HSE06 gives WCaSr$_2$O$_6$ [I4/m] a calculated minimum direct band gap of 4.59 eV and a calculated band gap with SOC of 4.54 eV. In experiments on WCaSr2O6 (P21/c), the optical gap is 3.6 eV (at room temperature, from the onset of optical absorption). In experiments on WCaSr2O6 (double perovskite, P21/c), the band gap is 3.51 eV (powder, optical gap quoted from earlier work).

HSE06 gives SnSc$_2$O$_5$ [Cmcm] a calculated minimum direct band gap of 5.47 eV and a calculated band gap with SOC of 5.33 eV.